| Formula | Space group | System | Theory | Remark | Result | expt. |
|---|---|---|---|---|---|---|
| TaNb3S8 | No. 10 | -0.75% biaxial strain parallel to (001) | PBEsol | - | lattice parameter a 6.165 Å; lattice constant b 3.268 Å; unit-cell parameter c 11.17 Å; D_calc 5.283 g/cm³; average distance from each atom to its closest neighbor 2.416 Å; shortest Nb–X distance (X in the first shell) 2.416 Å | - |
| Pb2TiSnO6 | No. 38 | - | PBEsol+U | doubtful | hole effective mass mh* harmonically averaged over directions 0.690 m₀ | - |
| Hg2PI | No. 156 | with the lattice vectors of Cd2PI | LDA | - | computed band gap Eg 0.0 eV | - |
| HgMnTe2 | No. 115 | -0.75% biaxial strain parallel to (001) | LDA | - | total magnetic moment per atom 0.0 μ_B/atom | - |
| ZnSn5O6 | No. 99 | - | PBE+D3(BJ) | - | computed direct band gap 1.188 eV | - |
| Na2TaNbO6 | No. 146 | - | LDA | - | effective mass of electrons 0.62 m₀ | - |
| RuNiCo | No. 156 | - | MACE-MPA-0 (machine-learned potential) | - | mean atomic volume 12 Å3/atom | - |
| Sn3GeS4Se4 | No. 164 | - | rev-vdW-DF2 | - | mean atomic volume 24 Å3/atom | - |
| SrCaMn4O8 | Immm | - | r2SCAN | - | highest spin moment of any atom 3.570 μB | - |
| NiZrO3 | No. 161 | - | revPBE | - | highest spin moment of any atom 1.470 μB | - |
| 1T-NbSe2 | - | -1.5% biaxial strain parallel to (0001) | optB88-vdW | - | computed band gap Eg 0.0 eV | unstrained NbSe2 (2H, P63/mmc): band gap = 0 eV (a metal, no gap) |
| Fe | I4/mmm | -1.5% biaxial strain in the (001) plane | r2SCAN | - | mean atomic volume 11 Å3/atom | unstrained Fe (Im-3m): volume = 11.70 Å³/atom (8 K, diffraction) |
| GeSi5N8 | Pm | +1.5% biaxial strain in the (001) plane | AM05 | - | computed band gap Eg 3.7 eV | - |
| WMo3O12 | - | free-standing 2D crystal, +0.5% in-plane uniaxial strain perpendicular to the shortest lattice vector | r2SCAN | doubtful | EA 8.0 eV | - |
| LuMn2Si2 | I4/mmm | - | SCAN | - | total magnetic moment per atom 0.9 μ_B/atom | - |
| TiSe | No. 194 | +2.4% biaxial strain parallel to (0001) | PBEsol | - | mean atomic volume 17 Å3/atom | unstrained TiSe (P63/mmc): volume = 17.06 Å³/atom (diffraction) |
| B2AlP2As | No. 156 | - | PET-MAD-S 1.6 (machine-learned potential) | without LO-TO splitting | highest optical phonon frequency at Γ 746 cm^-1 | - |
| K3Cu3As2 | No. 166 | +3% biaxial (0001) strain at constant perpendicular cell length | GLLB-SC | doubtful | effective mass of electrons 0.52 m₀ | - |
| Cu2InAlS4 | No. 164 | - | PBE | - | D_calc 3.895 g/cm³; average distance from each atom to its closest neighbor 2.243 Å; lattice parameter a 3.744 Å; unit-cell parameter c 13.95 Å; average distance from the S site to the atoms in its nearest-neighbour shell 2.350 Å | - |
| YSc3GaN5 | No. 160 | - | MACE-MPA-0+D3(BJ) (machine-learned potential) | without LO-TO splitting | highest optical phonon frequency at Γ 630 cm^-1 | - |
| α-AgAlO2 | - | - | PBEsol | - | D_calc 6.324 g/cm³; average distance from each atom to its closest neighbor 1.962 Å; lattice parameter a 2.882 Å; unit-cell parameter c 18.27 Å; avg. NN distance at the Ag site (2 neighbors) 2.088 Å | a = 2.89, c = 18.27 Å |
| TiMoSe3Te | No. 156 | with the lattice vectors of WMoSe3Te | LDA | - | N(E) within ~0.2 eV of EF 0.323 states/eV per atom | - |
| TiSiC2 | No. 156 | - | MACE-MPA-0 (machine-learned potential) | - | lowest q = 0 optical phonon frequency ν_opt (minus sign if imaginary) 94.57 cm^-1 | - |
| Zn4TeSe2S | No. 111 | - | PBEsol | - | computed direct band gap 0.999 eV | - |